Simulation summary

Formula & Space group & Case & Theory & Remark & Result & measured \\
\hline
Fe$_3$Co$_2$Pt & No. 164 & +2.25% shear strain between [11-20] and [0001] & PET-OMat-S (machine-learned potential) & - & energy relative to the unstrained cell 0.484 meV/atom; shear stress 0.623 GPa & - \\
cubic perovskite lanthanum aluminate & - & - & PBE+D4 & - & calculated smallest direct gap 3.642 eV & LaAlO3 (R-3c): band gap 5.6 eV (single crystal, optical measurement) \\
Ta$_3$Nb$_3$Sb$_2$ & No. 25 & - & r²SCAN & doubtful: it includes the strain energy of another functional's geometry & energy of formation -0.26 eV per atom & - \\
ScInGa$_2$O$_6$ & No. 164 & - & GW (G₀W₀@PBE) & - & calculated smallest direct gap 3.812 eV & - \\
Al$_3$PAs$_2$ & No. 119 & +1.2% uniaxial strain along [001] & GW (G₀W₀@PBE) & - & calculated band gap 2.11 eV & - \\
rutile-type nickel fluoride & - & - & r²SCAN & - & volume 11.0 Å³ per atom & volume 11.11 Å³/atom (diffraction) \\
WMoS$_2$Se$_2$ & No. 156 & -2.4% biaxial strain in the (0001) plane & GFN1-xTB (tight binding) & without LO-TO splitting & top optical phonon 432 cm⁻¹ & - \\
indium niobate (InNbO$_4$) & No. 65 & -1% biaxial strain in the (001) plane & LDA & - & hole mass (harmonic mean over directions) 1.909 m_e; energy relative to the unstrained cell 2.546 meV/atom; mean in-plane stress, positive in tension -3.358 GPa & - \\
NbTaN$_2$ & No. 187 & -1.5% biaxial strain in the (0001) plane & GGA-PBEsol & doubtful & density of states within about 0.4 eV of the Fermi level 0.178 states/eV per atom & - \\
HfZrCSe & R3m & +2.4% biaxial strain in the (0001) plane & r²SCAN & doubtful: the smearing may have much effect on the result & density of states at the Fermi level 0.193 states/eV per atom & - \\
zincblende SiGe & - & - & r2SCAN+rVV10 & - & energy of formation 0.02 eV per atom & - \\
reidite (zirconium silicate) & No. 88 & +1% biaxial strain in the (001) plane & SevenNet-0+D3(BJ) (machine-learned potential) & - & energy relative to the unstrained cell 2.624 meV/atom; mean in-plane stress, positive in tension 4.177 GPa & - \\
NiCu$_5$ & No. 164 & - & EAM (force field) & - & volume 11.7 Å³ per atom & - \\
Zr$_2$CN & No. 123 & +3% biaxial strain in the (100) plane & GGA-PBE & - & volume 13.3 Å³ per atom & - \\
CdMnCl$_4$ & - & 2D sheet, -1% uniaxial strain in its plane, at right angles to a shortest lattice vector & GGA-PBEsol & - & electron affinity 4.34 eV & - \\
Nb$_2$WMo & No. 25 & at 16 GPa & GGA-PBE & - & density of states within about 0.2 eV of the Fermi level 0.556 states/eV per atom & - \\
SnCd$_3$S$_4$ & No. 123 & - & rev-vdW-DF2 & - & density 5.673 g/cm³; mean distance to the nearest neighbour 2.716 Å; lattice constant a 3.935 Å; lattice constant c 11.04 Å; mean distance from the Cd site to its 3 nearest neighbours 2.743 Å & - \\
CrOCl & - & sheet & GGA-PBE & - & hole mass (harmonic mean over directions) 0.647 m_e; largest spin moment on one atom 2.892 μB & - \\
ScZnInO4 & R3m & - & MACE-MPA-0 (machine-learned potential) & - & shear modulus (Hill average) 50.08 GPa; Young's modulus (Hill average) 133.7 GPa; elastic constant C11 218.7 GPa; elastic constant C12 130.9 GPa; elastic constant C13 79.54 GPa; elastic constant C33 204.5 GPa & - \\
rocksalt lead telluride & - & - & r²SCAN & - & calculated band gap 1.09 eV & band gap 0.29 eV (cubic, 300 K) \\
Zr4GeSi7 & C2 & on the lattice of Ti4GeSi7 & GGA-PBEsol & - & density of states within about 0.4 eV of the Fermi level 0.307 states/eV per atom & - \\
PbTiN$_2$ & No. 166 & at 6 GPa & GGA-PBE & - & calculated band gap 0.00 eV & - \\
B2 RuAl & Pm-3m & - & GGA-PBE & - & volume 13.6 Å³ per atom & volume 13.39 Å³/atom (diffraction) \\
TaWC$_2$ & No. 123 & -0.75% biaxial strain in the (001) plane & RPBE & - & density of states within about 0.2 eV of the Fermi level 0.391 states/eV per atom; mean Fermi velocity 8.496 10⁵ m/s & - \\
In$_2$GaP$_2$Bi & No. 156 & -1% biaxial strain in the (0001) plane & GGA-PBEsol & - & volume 26.9 Å³ per atom & - \\
BaCaGa2Bi2 & P2/m & - & PET-MAD-S 1.6 (machine-learned potential) & without LO-TO splitting & top optical phonon 236 cm⁻¹ & - \\
CuAu-I-type MnPd & - & +4.5% shear strain between [100] and [001] & GGA-PBE & - & mean distance to the nearest neighbour 2.676 Å; shortest distance from Mn to its first shell of neighbours 2.676 Å; longest distance from Mn to its first shell of neighbours 2.849 Å & - \\
NiAs-type manganese selenide & No. 194 & +2% biaxial strain in the (0001) plane & LDA & - & lowest optical phonon at the zone centre (negative if imaginary) 98.44 cm⁻¹ & - \\
boron nitride (BN) & No. 194 & started as NiAs type & PET-OMat-S (machine-learned potential) & doubtful: it includes the strain energy of another functional's geometry & energy of formation 0.54 eV per atom & BN (hexagonal, P63/mmc): formation enthalpy -254.4 kJ/mol (298 K) \\
GeReSe4 & P3m1 & at 0.5 GPa & LDA & - & net moment 0.11 μB per atom & - \\
normal spinel magnesium orthostannate & - & - & rigid-ion Morse (force field) & - & volume 11.6 Å³ per atom & - \\
bismuth (Bi) & No. 129 & at 4.5 GPa & GGA-PBE & without LO-TO splitting & top optical phonon 80 cm⁻¹ & Bi (rhombohedral (A7), R-3m) at ambient pressure: highest zone-centre phonon 98 cm⁻¹ (Raman) \\